{"formula": "hexagonal ZnCa3O4", "sg": "P63mc", "xc": "DFT-HSE06", "computed lowest direct bandgap [eV]": 3.87}
{"formula": "rhombohedral ordered Ga0.5Al0.5Sb", "sg": "R3m", "xc": "r2SCAN+rVV10", "computed lowest direct bandgap [eV]": 0.68}
{"formula": "Al2SbP", "sg": "I-42d", "xc": "r2SCAN+rVV10", "computed lowest direct bandgap [eV]": 1.46}
{"formula": "Ga2GeO4F2", "sg": "Pnma", "xc": "DFT-HSE06", "computed lowest direct bandgap [eV]": 5.06, "computed Eg^SOC [eV]": 5.06, "ρ [g/cc]": 5.26, "energy relative to competing phases [meV atom⁻¹]": -40}
{"formula": "LiNbO3-type magnesium metastannate", "experimental value": "MgSnO3 (phase not stated): optical gap = 3.38 eV (film, direct allowed, spray-deposited from 1:1 Mg:Sn solution, annealed at 500 C, Tauc plot)", "xc": "DFT-HSE06", "computed lowest direct bandgap [eV]": 4.26, "computed Eg^SOC [eV]": 4.14}
{"formula": "hexagonal GaMnSm3S7", "sg": "P63", "xc": "DFT-HSE06", "remark": "4f levels left out", "computed lowest direct bandgap [eV]": 2.93}
{"formula": "PbBi4Te7", "sg": "P-3m1", "experimental value": "band gap = 0.2 eV", "xc": "DFT-HSE06", "computed lowest direct bandgap [eV]": 0.74}
{"formula": "SrPb2SnTe4", "sg": "P4/mmm", "xc": "DFT-HSE06", "computed lowest direct bandgap [eV]": 1.20}
{"formula": "trigonal In2Lu4O9", "sg": "P-3c1", "xc": "DFT-HSE06", "computed lowest direct bandgap [eV]": 4.74}
{"formula": "chrysoberyl (beryllium aluminate)", "experimental value": "band gap = 9.0 eV (single crystal, 300 K, estimate from VUV reflection and luminescence excitation spectra), density = 3.76 g/cm³ (orthorhombic, theoretical density)", "xc": "r2SCANh", "computed lowest direct bandgap [eV]": 8.37, "ρ [g/cc]": 3.74, "energy relative to competing phases [meV atom⁻¹]": -17}
{"formula": "monoclinic BeBaSiO4", "sg": "Cm", "xc": "DFT-HSE06", "computed lowest direct bandgap [eV]": 6.38}
{"formula": "tetragonal SnIn2MgAs4", "sg": "I-42m", "xc": "DFT-HSE06", "computed lowest direct bandgap [eV]": 0.92}
{"formula": "Mg2GaSbO6", "sg": "R3", "xc": "HSEsol", "computed lowest direct bandgap [eV]": 5.46, "ρ [g/cc]": 5.43, "energy relative to competing phases [meV atom⁻¹]": -3}
{"formula": "huntite-type YAB", "experimental value": "optical gap = 7.5 eV (ultraviolet transmission cutoff)", "xc": "DFT-HSE06", "computed lowest direct bandgap [eV]": 7.42, "computed Eg^SOC [eV]": 7.37}
{"formula": "rhombohedral MgSb2Te4", "sg": "R-3m", "xc": "DFT-HSE06", "computed lowest direct bandgap [eV]": 0.77}
{"formula": "monoclinic SiTeS", "sg": "P21/c", "xc": "HSE06+D3", "computed lowest direct bandgap [eV]": 2.60, "ρ [g/cc]": 3.84, "energy relative to competing phases [meV atom⁻¹]": 36}
{"formula": "stannite InZn2CuS4", "sg": "I-42m", "xc": "DFT-HSE06", "computed lowest direct bandgap [eV]": 2.06, "computed Eg^SOC [eV]": 2.05, "ρ [g/cc]": 4.38, "energy relative to competing phases [meV atom⁻¹]": 3}
{"formula": "YZnPO", "sg": "R-3m", "xc": "DFT-r2SCAN", "computed lowest direct bandgap [eV]": 1.66}
{"formula": "rhombohedral BaTiO3", "sg": "R3m", "experimental value": "BaTiO3 (tetragonal, P4mm): smallest direct gap = 3.05 eV (single crystal, 298 K, from k^2 extrapolation, optical absorption edge)", "xc": "DFT-HSE06", "computed lowest direct bandgap [eV]": 4.33}
{"formula": "orthorhombic ZnCd2S3", "sg": "Cmc21", "xc": "DFT-HSE06", "computed lowest direct bandgap [eV]": 2.54}
{"formula": "cubic HgP", "sg": "Pa-3", "xc": "DFT-HSE06", "computed lowest direct bandgap [eV]": 0.93}
{"formula": "monoclinic RuGdCa2O6", "sg": "P21/c", "xc": "DFT-HSE06", "computed lowest direct bandgap [eV]": 2.63}
{"formula": "orthorhombic ZnLuKTe3", "sg": "Cmcm", "xc": "DFT-HSE06", "computed lowest direct bandgap [eV]": 2.07}
{"formula": "triclinic CaAs2P", "sg": "P-1", "xc": "DFT-HSE06", "computed lowest direct bandgap [eV]": 0.29, "computed Eg^SOC [eV]": 0.29, "ρ [g/cc]": 4.11, "energy relative to competing phases [meV atom⁻¹]": 7}